Simulation summary

Measurements on PtTe (R-3m) find a highest zone-centre phonon of 185.1 cm⁻¹ (film, Raman). PtTe (R-3m, no. 166) (uniaxial [1-100] strain of +2.4%) was studied in rVV10 (remark: without LO-TO splitting), where its highest phonon wavenumber at q = 0 (without LO–TO splitting) equals 161 cm⁻¹.

Within PET-OMAD-S (machine-learned potential), ScGaN₂ (Cm, no. 8) (uniaxial [010] strain of -2%) (remark: without LO-TO splitting) is found to have a highest phonon wavenumber at q = 0 (without LO–TO splitting) of 697 cm⁻¹.

Ag2CuAsTe4 (I-4) (+2% biaxial strain in the (110) plane, other dimensions held) was studied in DFT (r2SCAN) (remark: without LO-TO splitting), where its highest phonon wavenumber at q = 0 (without LO–TO splitting) equals 185 cm⁻¹.

Within r²SCAN+D3(BJ)-ATM, RaTiO₃ (Pm-3m, no. 221) (remark: without LO-TO splitting) is found to have a highest phonon wavenumber at q = 0 (without LO–TO splitting) of 452 cm⁻¹.